Calculated properties

## MgBeGe2As4 (I-4)
LDA results
calculated bandgap: 0.48 eV

## 1T-titanium diselenide (P-3m1), +4.5% shear strain between [1-100] and [0001]
HSE06+D3(BJ) results
calculated bandgap: 0.00 eV
expt.: unstrained TiSe2 (1T, normal state (1x1x1), P-3m1): band gap = 0.08 eV (300 K, ARPES)

## W2V2Si3Ge (Pm), on the lattice of W2Ti2Si3Ge
r²SCAN+SOC results
calculated bandgap: 0.00 eV

## ScCuSeTe (R-3m)
LDA results
calculated bandgap: 0.48 eV

## TiNH (F-43m), on the lattice of ZrNH
MN15 results
calculated bandgap: 2.82 eV

## zinc titanium nitride (ZnTiN2) (I-42d)
PBEsol results
calculated bandgap: 1.63 eV

## BaCaHgSb2 (Cmc2_1)
HSE06 results
calculated bandgap: 0.66 eV

## cobalt sulfarsenide (CoAsS) (P2_13)
HSE06 results
calculated bandgap: 1.76 eV
expt.: CoAsS (cobaltite, Pca21): band gap = 0.75 eV (298 K)

## Ag4TiGeS6 (P1)
r2SCAN results
calculated bandgap: 1.15 eV

## MgZnSiO4 (Imma)
DD-r²SCANH+SOC results
calculated bandgap: 6.59 eV

## NaLiMgCl4 (P2/m)
HSE06 results
calculated bandgap: 6.90 eV

## KAu2 (Imma)
HSE06 results
calculated bandgap: 0.00 eV

## CaLaIr (I4mm), on the lattice of CaLaNi
HSE06 results
calculated bandgap: 0.00 eV

## cadmium oxide (CdO) (R3m), +2% uniaxial strain along [0001], other dimensions held
PBEsol results
calculated bandgap: 0.00 eV
expt.: unstrained CdO (Fm-3m): optical gap = 2.1 eV (mostly optical values, may exceed electronic gap)

## tetragonal antiperovskite Li2HOCl
HSE06+D3(BJ) results
calculated bandgap: 7.18 eV

## zinc telluride (ZnTe), +0.8% uniaxial strain along [111]
HSE06 results
calculated bandgap: 2.20 eV
expt.: unstrained ZnTe (F-43m): band gap = 2.39 eV (2 K)

## half-Heusler TaCoSn (F-43m)
DD-RSH-CAM results
calculated bandgap: 1.11 eV

## HfRuNiAl (F-43m)
optB86b-vdW results
calculated bandgap: 0.00 eV

## TiCu (P2_1/m), on the lattice of TiPt
HSE06 results
calculated bandgap: 0.00 eV

## NaGaS2 (P-3m1), on the lattice of NaAlS2
WC results
calculated bandgap: 1.45 eV

## ZrPtGe (F-43m), at 6 GPa
PBEsol results
calculated bandgap: 1.31 eV

## In2GaAlSbP3 (Pm)
PBEsol results
calculated bandgap: 0.44 eV

## YIr3B2 (P6/mmm)
LDA results
calculated bandgap: 0.00 eV

## calcium gallate (CaGa2O4) (P2_1)
DD-r²SCANH results
calculated bandgap: 6.38 eV

## NaRhS2 (P-3m1)
PBEsol+DMFT results
calculated bandgap: 1.34 eV

## SrAgSi3 (I4mm), +2.4% biaxial strain in the (110) plane
r²SCAN-L results
calculated bandgap: 0.00 eV

## Ba2RhPd (R3m), +2.25% uniaxial strain along [1-100], other dimensions held
r2SCAN results
calculated bandgap: 0.00 eV

## In3GaAsSb3 (Pm)
PBEsol results
calculated bandgap: 0.00 eV

## NiCu2 (I4/mmm)
vdW-DF-C09 results
calculated bandgap: 0.00 eV

## AlInSi2O7 (C2)
HSE06 results
calculated bandgap: 5.52 eV

## NaSr2AcTe2Se2 (P2/m), +3% uniaxial strain along [010]
DD-r²SCANH results
calculated bandgap: 2.64 eV

## BaAu2SiTe3Se (P1), +1.6% uniaxial strain along [100], other dimensions held
evGW0@r²SCAN results
calculated bandgap: 1.75 eV